Compound & Space group & Case & experiment & Theory & Computed bandgap energy [eV] \\
\hline
HfTiSe2Te2 & - & sheet & - & AM05 & 0.00 \\
orthorhombic K₂PtSeS & Pmmm & -2.4% biaxial strain in the (001) plane, other dimensions held & - & PBE0@PBE & 2.79 \\
cubic perovskite CsCdF₃ & Pm-3m & +2% biaxial strain in the (001) plane, other dimensions held & - & DFT-PBEsol & 3.07 \\
monoclinic Sn₂Ge₃Si₃ & Pm & +2.4% biaxial strain in the (001) plane, other dimensions held & - & MS2 & 0.00 \\
tetragonal GeSi₄C₅ & I-4m2 & - & - & DFT-PBEsol & 1.27 \\
2H-WSSe & P6₃mc & - & WSSe (P3m1): optical gap = 1.9 eV (film, 1 layer, 0 K, photoluminescence) & PBE+D3(BJ) & 0.81 \\
trigonal Ti₂MoCN₂ & P3m1 & - & - & DFT-PBEsol & 0.00 \\
zinc-blende AlAs & F-43m & -3% uniaxial strain along [111], other dimensions held & unstrained AlAs (F-43m): band gap = 2.15 eV (300 K) & DFT-PBE & 1.25 \\
tetragonal Hf₂TiSiO₈ & I-4m2 & - & - & B3LYP & 5.73 \\
KLaSn2O6 & P4/mmm & at 2.5 GPa & - & PBE0@PBE & 4.06 \\
wurtzite AlSb & - & - & AlSb (F-43m): band gap = 1.6 eV & GW (G₀W₀@LDA) & 1.39 \\
cubic RbNbO₃ & - & on the lattice of KNbO3 & - & PBE0@PBE & 4.07 \\
trigonal PbZn₃S₄ & P3m1 & - & - & DFT-PBEsol & 0.67 \\
beta-Li₃VO₄ & - & at 3 GPa & Li3VO4 (Pmn21) at ambient pressure: optical gap = 3.87 eV (single crystal, UV-visible transmission edge) & hybrid DFT (HSE06) & 5.70 \\
monoclinic ZrTiO₄ & Cm & +1.6% uniaxial strain along [010] & unstrained ZrTiO4 (alloy, Pbcn): band gap = 3.65 eV (diffuse reflectance at room temperature) & GLLB-SC & 5.42 \\
monoclinic InGaO₃ & Cm & -1.6% uniaxial strain along [001] & unstrained InGaO3 (β-Ga2O3 type, C2/m): band gap = 3.3 eV (approximate) & DFT-PBEsol & 1.25 \\